RuAl<sub>2</sub> (Fddd) (+0.75% uniaxial strain along [010]) was studied in HISS, where its calculated energy gap equals 0.76 eV. Experiment gives unstrained RuAl2 (Fddd) a band gap of 0.3 eV (polycrystal, 95% dense, Arrhenius fit of resistivity above 500 K).

SnCd<sub>3</sub>SSe<sub>3</sub> (R3m) (at 0.5 GPa) was studied in LAK, where its calculated energy gap equals 0.00 eV.

RbNiH (Cmcm) was studied in HSE06 (remark: doubtful: the cells may be in different spin or electronic states, so their differences needn't come from the stated change), where its calculated energy gap equals 0.00 eV.

RbBaSb (P6<sub>3</sub>/mmc) was studied in PBEsol, where its calculated energy gap equals 0.00 eV.

Within rSCAN, Sr<sub>2</sub>CaSnTe<sub>3</sub>Se (Pm) is found to have a calculated energy gap of 2.02 eV.

SiSSe (Cmmm) (at 8 GPa) was studied in HSE06+D3(BJ), where its calculated energy gap equals 2.03 eV.

Cu<sub>3</sub>Sc<sub>3</sub>SiSe<sub>8</sub> (P-4) (-3.6% biaxial strain in the (001) plane, other dimensions held) was studied in PBEsol, where its calculated energy gap equals 1.13 eV.

Within LDA, zinc aluminate spinel (-1% biaxial strain in the (110) plane) is found to have a calculated energy gap of 4.08 eV.